Computed values

ordered Mg0.5Zn0.5HfO3 (space group R3, No. 146), -0.5% isotropic strain within the (11-20) plane by r2SCAN => a 5.243 Å, unit cell dimension c 14.16 Å, theoretical density 7.983 g/cm^3, avg. NN distance rNN 2.016 Å, minimum first-shell distance around O 2.006 Å, first-shell O bond distance (max.) 2.372 Å
α-Ga, -1.2% isotropic strain within the (001) plane by PBEsol => a 4.444 Å, cell length b 7.555 Å, unit cell dimension c 4.553 Å, theoretical density 6.059 g/cm^3, avg. NN distance rNN 2.477 Å, minimum first-shell distance around Ga 2.477 Å [measured: Ga (Cmce): a = 4.523, b = 7.661, c = 4.524 Å (diffraction, on the paper's own axes); unstrained Ga (α, Cmce): density 5.9 g/cm³]
SnSO4, nanosheet by PBEsol => a 5.392 Å, cell length b 7.658 Å, avg. NN distance rNN 1.602 Å, thickness between the outermost atoms 4.846 Å, minimum first-shell distance around Sn 2.175 Å, first-shell Sn bond distance (max.) 2.185 Å
Sr2CaMoO6 (space group Fm-3m) by PBEsol => a 8.223 Å, theoretical density 4.864 g/cm^3, avg. NN distance rNN 2.137 Å, minimum first-shell distance around O 1.905 Å, first-shell O bond distance (max.) 1.905 Å
HfSi2O6 (space group C222, No. 21), -1.6% isotropic strain within the (100) plane by PBE => a 5.323 Å, cell length b 9.785 Å, unit cell dimension c 5.950 Å, theoretical density 3.544 g/cm^3, avg. NN distance rNN 1.668 Å, minimum first-shell distance around Hf 1.946 Å
LiMg2Ag (space group Fm-3m) by r2SCAN => a 6.625 Å, theoretical density 3.734 g/cm^3, avg. NN distance rNN 2.869 Å, minimum first-shell distance around Mg 2.869 Å, first-shell Mg bond distance (max.) 2.869 Å
VMo2N3 (space group P-6m2, No. 187) by PBEsol => a 2.799 Å, unit cell dimension c 16.56 Å, theoretical density 8.424 g/cm^3, avg. NN distance rNN 2.111 Å, minimum first-shell distance around Mo 2.145 Å, first-shell Mo bond distance (max.) 2.168 Å
FeSO4 (space group Pnma), +3% uniaxial strain along [001] by PBEsol => a 8.606 Å, cell length b 6.625 Å, unit cell dimension c 4.951 Å, theoretical density 3.574 g/cm^3, avg. NN distance rNN 1.571 Å, minimum first-shell distance around S 1.474 Å [measured: FeSO4 (Pnma): a = 8.704, b = 6.801, c = 4.787 Å (293 K, diffraction, on the paper's own axes); unstrained FeSO4 (orthorhombic): density 3.65 g/cm³ (298 K)]
SnWO5 (space group Pm, No. 6) by PBE => a 3.824 Å, cell length b 3.794 Å, unit cell dimension c 6.827 Å, theoretical density 6.485 g/cm^3, avg. NN distance rNN 1.900 Å, β angle of the conventional unit cell 98.51 deg
ordered CsTlI1.5Cl1.5 (space group R3m, No. 160), -1% isotropic strain within the (0001) plane by PBEsol => a 8.213 Å, unit cell dimension c 20.34 Å, theoretical density 4.870 g/cm^3, avg. NN distance rNN 2.986 Å, minimum first-shell distance around I 2.922 Å, first-shell I bond distance (max.) 3.298 Å
La3AgGeS7 (space group P6_3, No. 173) by r2SCAN => a 10.49 Å, unit cell dimension c 5.875 Å, theoretical density 4.874 g/cm^3, avg. NN distance rNN 2.469 Å, minimum first-shell distance around Ag 2.448 Å, first-shell Ag bond distance (max.) 2.448 Å [measured: a = 10.36 Å (hexagonal), density 4.966 g/cm³ (hexagonal, calculated from X-ray cell)]
MgPb2Se2Te (space group Imm2, No. 44), +1.5% isotropic strain within the (010) plane by PBEsol => a 4.275 Å, cell length b 6.148 Å, unit cell dimension c 12.99 Å, theoretical density 7.045 g/cm^3, avg. NN distance rNN 2.924 Å, minimum first-shell distance around Pb 2.997 Å
ordered CuMnP0.25As0.75 (space group Amm2, No. 38), +1% isotropic strain within the (001) plane by PBEsol (remark: not the ground state; doubtful) => a 3.523 Å, cell length b 7.134 Å, unit cell dimension c 12.59 Å, minimum first-shell distance around As 2.355 Å, first-shell As bond distance (max.) 2.707 Å, lattice strain perpendicular to the (001) planes -0.771 %
WMoN2 (space group P-3m1), -1% biaxial strain in the (0001) plane by PBEsol => a 2.803 Å, unit cell dimension c 5.733 Å, theoretical density 13.10 g/cm^3, avg. NN distance rNN 2.160 Å, minimum first-shell distance around N 2.159 Å, first-shell N bond distance (max.) 2.165 Å
half-Heusler ZrCoBi by PBEsol => a 6.140 Å, theoretical density 10.30 g/cm^3, avg. NN distance rNN 2.659 Å, minimum first-shell distance around Co 2.659 Å, first-shell Co bond distance (max.) 2.659 Å [measured: a = 6.174 Å (polycrystal, X-ray diffraction)]
tetragonal Ruddlesden-Popper Sr3Hf2O7 (space group I4/mmm, No. 139), -1.6% isotropic strain within the (001) plane by r2SCAN => a 4.042 Å, unit cell dimension c 21.09 Å, theoretical density 7.053 g/cm^3, avg. NN distance rNN 2.174 Å, minimum first-shell distance around Hf 2.021 Å, first-shell Hf bond distance (max.) 2.096 Å